At the the study of a defect (r²SCAN, against HSE06's band edges) level, interstitial Pd in Zr2ON2 in C2/m shows a defect formation energy at mid-gap under the most favorable growth conditions of 2.80 eV and a ΔEf of the interstitial (EF at mid-gap, μ of the pure element) of 2.69 eV.
At the the study of a defect (r²SCAN, against HSE06's band edges, with one trapped carrier's self-interaction removed) level, the point defect F_i in eulytite (bismuth orthosilicate) shows a defect formation energy at mid-gap under the most favorable growth conditions of 0.16 eV and a ΔEf of the interstitial (EF at mid-gap, μ of the pure element) of -2.72 eV.
At the BEEF-vdW, on RPBE's structures level, the (001) surface of HfZr4N6 in Cmcm shows a BEEF-vdW adsorption energy of CO of -0.76 eV.
At the r²SCAN, against HSE06's band edges level, the point defect Cl_i in InAsS4 in I-4 (remark: relaxed again to a volume 9% larger than its try's) shows a donor ionisation energy (EC − ED) of 1.53 eV, an acceptor ionization energy of 1.51 eV and a trap depth of the deepest defect level, relative to the nearest band edge of 1.51 eV.
According to r²SCAN+U, wolframite-type manganese tungsten oxide has a calculated bandgap energy of 2.58 eV.
At the r2SCAN level, Sc2Mg2Pd in I4/mmm shows an enthalpy of formation of -0.39 eV per atom.
At the HSE06 level, RbLuO2 in R-3m shows an average volume per atom of 16.4 Å³ per atom. In experiments on it, the volume is 15.98 Å³/atom (diffraction).
According to r2SCAN, Mn4Fe2Ga3 in C2/m has a D_calc of 7.34 g/cm^3, an energy relative to competing phases of 37 meV atom⁻¹, an E_coh per atom of 3.56 eV per atom and a DOS at EF of 0.44 per eV per atom.
At the r²SCAN, against HSE06's band edges level, the point defect Cu_i in hafnium titanate in P2_12_12 shows a donor ionisation energy (EC − ED) of 0.47 eV and a trap depth of the deepest defect level, relative to the nearest band edge of 1.85 eV.
According to HSE06, double perovskite Sr2CaTeO6 has a calculated bandgap energy of 5.47 eV. Experiment gives it a band gap of 3.75 eV (monoclinic double perovskite, ceramic, UV-vis diffuse reflectance).
According to r2SCAN, HfOs in Pm-3m has a D_calc of 17.93 g/cm^3, an energy relative to competing phases of -236 meV atom⁻¹, an E_coh per atom of 8.01 eV per atom and a DOS at EF of 0.13 per eV per atom.
According to r2SCAN, LiPdGa2(221) in Fm-3m (remark: perhaps lowered by a distortion) has a specific surface energy of 0.84 J/m^2.
At the the study of a defect in HSE06 (with r²SCAN's lattice and size correction) level, Tc on Ga's site in Ga3AlN4 in Pm shows an EC − ED (HSE06) of 1.19 eV and a deepest defect level from the nearest band edge (HSE06) of 1.66 eV.
According to the study of a defect (r²SCAN+rVV10, against HSE06's band edges), the point defect Nb_Cu in Cu2CdGeTe3Se in Cm has a defect formation energy at mid-gap under the most favorable growth conditions of 3.04 eV.
At the r²SCAN+rVV10 level, AgMgGaSe3 in I-42d shows an average surface energy γ_avg of the Wulff particle of 0.55 J/m^2, a fraction of the Wulff shape covered by the predominant {hkl} family of 55 %, a flatness of the crystal's equilibrium form of 1, an elongation of the Wulff polyhedron of 1.11, an equilibrium morphology sphericity of 0.91 and an E_form (5 nm NP) of -0.704 eV per atom.
At the r2SCAN level, ScNbNi6 in P6_3/mmc shows a D_calc of 8.36 g/cm^3, an energy relative to competing phases of -3 meV atom⁻¹, an E_coh per atom of 5.14 eV per atom and a DOS at EF of 0.18 per eV per atom.